DFT results

Formula	Symmetry	Case	Theory	Remark	Result	lab value
Al3GaP4	P-43m	-	PBE	-	mass density 2.732 g/cm³; average nearest-neighbour interatomic distance 2.383 Å; length of lattice vector a 5.506 Å; Ga–neighbour distance averaged over the 4 closest atoms 2.391 Å; Al–neighbour distance averaged over the 4 closest atoms 2.382 Å	-
InGaAsSb	R3m	(11-20)-oriented surface, 8.8 Å film	PBE	-	electron affinity χ 3.96 eV	-
Ruddlesden–Popper Cs2CdCl4	-	(100)-oriented surface, 5.4 Å film	PBE	-	ionization potential 6.11 eV	-
BiInS3	P21/m	(010)-oriented surface, 3.9 Å film	HSE06@PBE	-	ionization potential 6.47 eV	-
CdSiH6	R-3	Al_Si, 1 in 4	PBE	-	substitutional energy 0.46 eV	-
WMoS2Se2	-	Cl_Se in a sheet, under +2.25% of biaxial strain in its plane, 8.33% Cl	PBEsol	-	thickness d from the bottommost to the topmost atom 3.301 Å; average distance from the dopant site to its 3 nearest neighbors 2.467 Å; relative change in area per atom 0.000 %	-
MoTe2	-	V_Te^{×} (site 2 of 2) in a sheet, 36-atom cell	RPBE	-	electronic density of states near the Fermi level (within about 0.4 eV) 0.316 states/eV per atom	-
BaSrTe4O12	Amm2	-	PBEsol	-	average volume per atom 14.4 Å^3/atom	-
SnSi4C5	Cm	N substituting for C (site 3 of 5), 1 in 15	LDA	doubtful: it includes the strain energy of another functional's geometry	substitutional energy -1.51 eV	-
TaNbO5	P2/m	N_O (site 2 of 6), 1 in 20	r2SCANh	-	computed energy of the lowest unoccupied state relative to the highest occupied state 2.558 eV; net magnetic moment of the simulation cell (spin only) 1 μ_B; maximum site-projected spin moment 0.638 μ_B	-
SnSiGe2	P-4m2	Sn_Ge^{×}, 32-atom cell	r2SCAN	-	mean radial displacement of the defect's first coordination shell (positive outward) 0.131 Å; largest displacement of a host atom 0.135 Å	-
InAl2N3	P3m1	-	HSE06@PBE	-	computed widest band gap in the vicinity of the Fermi level 1.655 eV; computed energy of the lowest unoccupied state relative to the highest occupied state 1.655 eV	-
CrSBr	Pmmn	nanosheet, 2 layers	LDA	-	cleavage energy Ecl 0.16 J m-2	-
HfS2	I-42d	(110)-oriented surface, 5.8 Å film	PBEsol	doubtful: the cells may differ in a second way, such as a distortion that only some of them made, so their differences needn't come from the stated change	computed Eg (direct) 1.808 eV	-
InGaAlAs3	Imm2	Ga_In^{×}, 30-atom cell	PBE	-	computed widest band gap in the vicinity of the Fermi level 0.280 eV; computed energy of the lowest unoccupied state relative to the highest occupied state 0.280 eV	-
Pb5S3Se2	Immm	-	PBE	-	average volume per atom 28.2 Å^3/atom	-
SiGe	P-3m1	Si_Ge^{×}, 36-atom cell, Si-rich	PBE	doubtful	E_f 0.07 eV	-
Co6Pd	C2/m	-	MEAM (force field)	-	average volume per atom 11.7 Å^3/atom	-
HfAl	P4/mmm	-	PBE	-	electronic density of states near the Fermi level (within about 0.4 eV) 0.725 states/eV per atom	-
PtNiSiGe	P4mm	-	PBE	doubtful: the average over energy may be far from the value at the Fermi level itself, and can even change the other way	electronic density of states near the Fermi level (within about 0.4 eV) 0.261 states/eV per atom	-
Al3GaN4	Pm-3m	-	PBE0	-	computed widest band gap in the vicinity of the Fermi level 4.040 eV; computed energy of the lowest unoccupied state relative to the highest occupied state 4.040 eV	Al0.75Ga0.25N (alloy, wurtzite, P63mc): band gap 5.25 eV (film, 300 K, deep-UV photoluminescence)
Si2N2O	Cmc21	(110)-oriented surface, 18.8 Å film	PBE	-	ionization potential 6.85 eV	-
NiCu5	C2/m	-	LDA	doubtful: it includes the strain energy of another functional's geometry	ΔEf 0.05 eV/atom	-
PdPt5GeSi5	P4mm	V_Pt^{×} (site 5 of 5), 48-atom cell	PBEsol	-	electronic density of states near the Fermi level (within about 0.4 eV) 0.208 states/eV per atom	-
ZrTiInN	P-6m2	V_In^{×} (next to 6 In and 6 Ti), 32-atom cell	PBE	-	electronic density of states near the Fermi level (within about 0.4 eV) 0.576 states/eV per atom	-
Sn2PbGe3Se6	-	nanosheet	rSCAN	doubtful: it includes the strain energy of another functional's geometry	ΔEf -0.26 eV/atom	-
Hf2Ga	I4/mcm	(101)-oriented surface, 10.4 Å film	PBEsol	-	computed energy band gap 0.00 eV	bulk Hf2Ga (C16 (Al2Cu type), I4/mcm): band gap 0 eV (a metal, no gap)
Nd3InN	Pm-3m	-	PBEsol	-	ΔEf -0.89 eV/atom	-
CoPtNi	P3m1	(11-20) surface, 5.3 Å film	PBE	-	electronic density of states near the Fermi level (within about 0.2 eV) 1.271 states/eV per atom; degree of spin polarisation around EF -69.53 %; maximum site-projected spin moment 2.040 μ_B	-
LuNi2B2C	I4/mmm	Ag_Ni, 1 in 10	PBE	-	length of lattice vector a 3.498 Å; c-axis lattice parameter 10.68 Å; average distance from the dopant site to its 4 nearest neighbors 2.271 Å; relative variation of the volume per atom 2.781 %	-
In4AsP3	P-43m	Ge_P, 1 in 12	PBE	doubtful	substitutional energy 1.30 eV	-
Fe6Co5Ni	Cmmm	(010)-oriented surface, 17.8 Å film	r2SCAN+rVV10	-	E_vac − EF 4.95 eV	-